Task: estimate the rVV10 result for ZrSSe (space group P21/m) (-0.75% biaxial strain in the (100) plane).
Answer: calculated energy gap 0.47 eV
Measurements on unstrained ZrSSe (alloy, P-3m1) find a band gap of 1.32 eV (optical absorption).

Q: What does GGA-PBEsol give for Hg2Mg2SSe3 (space group P3m1) (lattice parameters set to Cd2Hg2SSe3 values) (remark: doubtful: the gap is so narrow that the bands may be crossed or inverted)?
A: The calculated energy gap is 0.08 eV.

Task: estimate the rVV10 result for F (space group P63/m) (remark: doubtful: two programs disagree under rVV10).
Answer: calculated energy gap 2.84 eV

Task: estimate the MS-B86bl result for rhombohedral LiNbO3 (space group R3c).
Answer: calculated energy gap 3.91 eV
Experimentally, LiNbO3 (R3c) has an optical gap of 3.78 eV (single crystal, indirect, non-reduced crystal, optical absorption).

Q: What does r²SCAN give for GaNi4Ti (space group Cmmm)?
A: The calculated energy gap is 0.00 eV.

Task: estimate the r2SCAN+D3(BJ)-ATM result for Ba2ZrSnO6 (space group Fm-3m).
Answer: calculated energy gap 4.87 eV
In the lab, BaZr0.5Sn0.5O3 (alloy, Pm-3m) shows a band gap of 4.2 eV (UV-vis diffuse reflectance at room temperature).

Q: What does GGA-PBEsol give for AgCl4Ga (space group I-4)?
A: The calculated energy gap is 3.17 eV.

Q: What does HSE give for cubic AlSb?
A: The calculated energy gap is 1.79 eV.
When AlSb (F-43m) is measured, the band gap is 1.58 eV (sphalerite, 300 K, indirect).

Q: What does r2SCAN+rVV10 give for Br2Cl2In3O4Sc (space group Fmm2)?
A: The calculated energy gap is 3.04 eV.

Q: What does HSE give for CdSe (space group Fm-3m) (-1.2% biaxial strain in the (110) plane) (remark: doubtful)?
A: The calculated energy gap is 0.49 eV.
Experimentally, unstrained CdSe (α, P63mc) has a band gap of 1.74 eV (298 K).

Task: estimate the r2SCAN+D3(BJ)-ATM result for A15 Nb3Sn (space group Pm-3n) (+1.6% uniaxial strain along [001], other dimensions held).
Answer: calculated energy gap 0.00 eV
In experiments on unstrained Nb3Sn (A15, Pm-3n), the band gap is 0 eV (a metal, no gap).

Task: estimate the B3LYP result for As4BC4Li (space group P-43m).
Answer: calculated energy gap 3.89 eV